Computed values

Q: What does GGA-PBEsol give for La2WO6 in Pmn21 (-0.75% biaxial strain in the (001) plane)?
A: The volume is 14.7 Å³/atom.
Measurements on unstrained La2WO6 (Pmn21) find a volume of 15.04 Å³/atom (298 K, diffraction).

Q: What does GGA-PBEsol give for Cu$_{2}$HgSnS$_{2}$Se$_{2}$ in P1 (external pressure of 4 GPa)?
A: The volume is 21.4 Å³/atom.

Task: estimate the PET-OMAD-S (machine-learned potential) result for AgSn2InTe4 in P2/m.
Answer: volume 28.3 Å³/atom

Q: What does rVV10 give for C4H10F4GeS2 in P21/c (at 6 GPa)?
A: The volume is 8.5 Å³/atom.
In the lab, C4H10F4GeS2 (P21/c) at ambient pressure shows a volume of 10.28 Å³/atom (120 K, diffraction).

Q: What does GGA-PBEsol give for Sc$_{4}$Mn$_{4}$PbSi$_{3}$ in I4mm (non-spin-polarized)?
A: The volume is 16.2 Å³/atom.

Q: What does DFT-LDA give for SnGe3Te4 in Pmmm?
A: The volume is 27.0 Å³/atom.

Q: What does r²SCAN give for TlInF$_{6}$ in R$\bar{3}$?
A: The volume is 15.1 Å³/atom.

Task: estimate the PET-MAD-S 1.6 (machine-learned potential) result for Cd$_{3}$BeS$_{3}$Se in P4/mmm.
Answer: volume 19.4 Å³/atom